InNbO₄ (Imm2) was studied in SevenNet-0+D3(BJ) (machine-learned potential), where its volume equals 21.1 Å³ per atom. As measured, InNbO4 (P2/c) has a volume of 11.96 Å³/atom (diffraction). Within mBJ, KBaTiBiO₆ (F4̄3m) (at 12 GPa) is found to have an electron effective mass of 0.35 electron masses.